{"formula": "Cr2AlNbSe6", "sg": "R3", "case": "+0.75% biaxial strain in the (0001) plane", "xc": "HSE06", "net spin moment [μB per atom]": 0.40}
{"formula": "Ba4Cr6WO16", "sg": "#42", "xc": "r2SCAN", "net spin moment [μB per atom]": 0.00}
{"formula": "Mn2PCl", "sg": "#156", "xc": "HSE03", "net spin moment [μB per atom]": 0.00}
{"formula": "Sr2YFe4O8", "sg": "Cmmm", "xc": "r2SCAN", "net spin moment [μB per atom]": 0.06}
{"formula": "Fe5Co2Ni3", "sg": "#123", "xc": "PBE", "net spin moment [μB per atom]": 1.80}
{"formula": "KRbCr2O3", "sg": "#166", "case": "under 3 GPa", "xc": "PBE", "net spin moment [μB per atom]": 0.99}
{"formula": "Ni3Pd", "sg": "Pm-3m", "case": "on the lattice of PdPt3", "observed": "unstrained Ni0.75Pd0.25 (alloy, Fm-3m): saturation moment per atom = 0.59 μB", "xc": "PBEsol", "net spin moment [μB per atom]": 0.63}
{"formula": "CoAl", "sg": "#12", "xc": "PBE", "net spin moment [μB per atom]": 0.15}
{"formula": "Ni4FeRu3", "sg": "#166", "case": "under 5 GPa", "xc": "RPBE", "net spin moment [μB per atom]": 0.57}
{"formula": "KFeCr2O8", "sg": "#12", "case": "(001) biaxial strain, ε = +2%", "xc": "PBE", "net spin moment [μB per atom]": 0.42}
{"formula": "Ba2TiTaO6", "sg": "#123", "case": "lattice fixed to that of Ba2HfTaO6", "xc": "LAK", "net spin moment [μB per atom]": 0.08}
{"formula": "Mn3PdN antiperovskite", "xc": "r2SCAN", "remark": "not the ground state", "net spin moment [μB per atom]": 2.28}
{"formula": "L10 NiFe", "sg": "#123", "observed": "Fe0.5Ni0.5 (alloy, Fm-3m): saturation moment per atom = 1.56 μB (single crystal, 300 K, disordered, volume magnetization)", "xc": "PBE", "net spin moment [μB per atom]": 1.67}
{"formula": "V2Se5", "sg": "#59", "xc": "LAK", "net spin moment [μB per atom]": 0.05}
{"formula": "Er", "sg": "Fm-3m", "case": "+1.6% uniaxial strain along [001]", "observed": "unstrained Er (phase not stated): saturation moment per atom = 9.1 μB (near 0 K)", "xc": "r²SCAN+D4", "net spin moment [μB per atom]": 2.84}
{"formula": "BiMnVO6", "sg": "P42nm", "xc": "r2SCAN", "net spin moment [μB per atom]": 0.37}
{"formula": "Ni", "sg": "Fm-3m", "case": "-2.25% uniaxial strain along [110]", "observed": "unstrained Ni (Fm-3m): saturation moment per atom = 0.605 μB (0 K, absolute saturation)", "xc": "RPBE", "net spin moment [μB per atom]": 0.66}
{"formula": "Cr3Hf2ZrN6", "sg": "#38", "xc": "rSCAN", "net spin moment [μB per atom]": 0.70}
{"formula": "MnFeP2", "sg": "Cm", "xc": "PBE", "net spin moment [μB per atom]": 0.13}
{"formula": "CoNiAl", "sg": "#156", "xc": "PBE", "net spin moment [μB per atom]": 0.48}
{"formula": "Fe4Co3Ni", "sg": "Pmm2", "case": "-1% biaxial strain in the (010) plane", "xc": "PBE", "net spin moment [μB per atom]": 1.91}
{"formula": "VPtS4", "sg": "#10", "xc": "LDA (VWN)", "net spin moment [μB per atom]": 0.17}
{"formula": "Mn3CuAu2Sn2", "sg": "#38", "case": "uniaxially strained by +2% along [100]", "xc": "PBE", "net spin moment [μB per atom]": 1.31}
{"formula": "SnNiPF", "sg": "#123", "case": "under 8 GPa", "xc": "PBE", "net spin moment [μB per atom]": 0.18}
{"formula": "Fe9CoPtPd", "sg": "Pm", "case": "-1.6% uniaxial strain along [001]", "xc": "PBEsol", "net spin moment [μB per atom]": 2.21}
{"formula": "Li2Mn3TaO8", "sg": "C2/m", "xc": "PBE+U", "net spin moment [μB per atom]": 0.29}
{"formula": "NiO", "sg": "#166", "case": "uniaxially strained by +1% along [11-20]", "xc": "PBEsol", "net spin moment [μB per atom]": 0.00}
{"formula": "PtPdNi2", "sg": "#160", "xc": "PBEsol", "net spin moment [μB per atom]": 0.51}
{"formula": "MoVS4", "sg": "#187", "xc": "LDA", "net spin moment [μB per atom]": 0.00}
{"formula": "Cs2Cu2Cl3I3", "sg": "#8", "xc": "AM05+U", "net spin moment [μB per atom]": 0.16}
{"formula": "FeOF", "sg": "#31", "xc": "PBEsol", "net spin moment [μB per atom]": 0.00}
{"formula": "CrSe2O6", "sg": "#14", "xc": "PBE", "net spin moment [μB per atom]": 0.22}